Simulation summary

| compound | space group | case | expt. | functional | remark | result |
|---|---|---|---|---|---|---|
| Te | Pm-3m | - | Te (P3121): volume 33.99 Å³/atom (diffraction) | MACE-MPA-0 (machine-learned potential) | - | atomic volume 32.6 Å³/atom |
| WTa2Si2C5 | R3m | constrained to the WTi2Si2C5 lattice | - | SG4 | - | density of electronic states g(E) within roughly 0.2 eV on either side of the Fermi level 0.384 states/eV per atom |
| Nb2TiVO8 | Cmmm | - | - | r2SCAN | - | atomic volume 11.1 Å³/atom |
| SnPt2S2Se4 | P3m1 | - | - | rev-vdW-DF2 | - | density of electronic states g(E) within roughly 0.2 eV on either side of the Fermi level 0.140 states/eV per atom |
| B4P2AsSb | P3m1 | - | - | HSE06 | - | calculated Eg^dir 1.802 eV |
| Cu2InBSe4 | Aem2 | - | - | r2SCAN | - | strong-absorption onset (α = 10 μm⁻¹) 1.550 eV; reflectance (589 nm) 32.56 %; 589 nm refractive index 3.001; imaginary part of the refractive index at 589 nm 1.338; 193 nm refractive index 2.101; imaginary part of the refractive index at 193 nm 1.858 |
| NaAlSe2 | I-42d | +1.6% uniaxial strain along [110] | - | optB86b-vdW | - | calculated Eg^dir 2.653 eV |
| cubic perovskite thallium manganese fluoride | - | - | - | PBEsol+DMFT | - | maximum dynamically screened moment of a d shell in the paramagnetic state 4.903 μ_B; maximum instantaneous local moment of a d shell 4.913 μ_B |
| Au2HgSiS3Te | Cm | - | - | HSE06 | - | calculated band gap 0.63 eV |
| Hf6NiGa2 | P-62m | uniaxially strained by -0.5% along [0001] | - | r2SCAN | doubtful | total energy per atom referenced to zero strain 0.311 meV atom⁻¹ |
| MgAgP | P4/nmm | - | - | PET-OMat-S (machine-learned potential) | - | lowest optical phonon frequency at Γ (imaginary shown as negative) 58.85 cm⁻¹ |
| ordered Hf0.5Ti0.5Cr2 | Pmma | uniaxially strained by -3% along [100] | - | HSE06 | - | calculated band gap 0.00 eV |
| HgCd5Se3Te3 | Pm | - | - | LDA | doubtful: it includes the strain energy of another functional's geometry | heat of formation -0.35 eV atom⁻¹ |
| Cr4N3 | I4/mmm | - | - | r2SCAN | - | net spin moment 1.69 μB/atom |
| C16H20Te2 | P-1 | - | - | DD-PBE0 | - | calculated band gap 3.83 eV |
| W2MoSiC4 | P3m1 | 10% unlike-species pairs, P3m1 ordering | - | OFR2 | doubtful: it includes the strain energy of another functional's geometry | heat of formation 0.30 eV atom⁻¹ |
| Ta3Co3Cu4 | P3m1 | - | - | optPBE-vdW | - | density of electronic states g(E) within roughly 0.2 eV on either side of the Fermi level 0.937 states/eV per atom; spin polarization near the Fermi level -38.68 %; maximum local spin moment 1.648 μ_B |
| Rh2CoPb | I4/mmm | - | - | SevenNet-l3i5 (machine-learned potential) | - | atomic volume 15.7 Å³/atom |
| CoLi7 | Fm-3m | - | - | HSE06 | not the ground state; doubtful | isotropic shear modulus μ (Hill approximation) 9.74 GPa; Hill-averaged Young's modulus 24.77 GPa; elastic stiffness constant C11 24.56 GPa; elastic stiffness constant C12 14.87 GPa; elastic stiffness constant C44 15.48 GPa; VRH Poisson's ratio 0.272 |
| Sc2FeRu3C2P2 | Cm | +0.8% biaxial strain in the (100) plane | - | PET-MAD-S 1.6 (machine-learned potential) | - | atomic volume 13.4 Å³/atom |
| IrSn2 | Fm-3m | ε_biax = -1.5% in the (110) plane | unstrained IrSn2 (Fm-3m): volume 21.22 Å³/atom (diffraction) | LDA | - | atomic volume 20.9 Å³/atom |
| lead dioxide | I4_1/amd | ε_biax = +1% in the (100) plane | unstrained PbO2 (β, P42/mnm): optical gap 1.7 eV | PBEsol | - | calculated band gap 0.00 eV |
| Cr2PtCu | P4/mmm | - | - | EV93 | - | density of electronic states g(E) within roughly 0.4 eV on either side of the Fermi level 0.951 states/eV per atom; maximum local spin moment 2.348 μ_B |
| In3BP4 | Amm2 | - | - | GFN1-xTB (tight binding) | without LO-TO splitting | ω_max(Γ) 528 cm⁻¹ |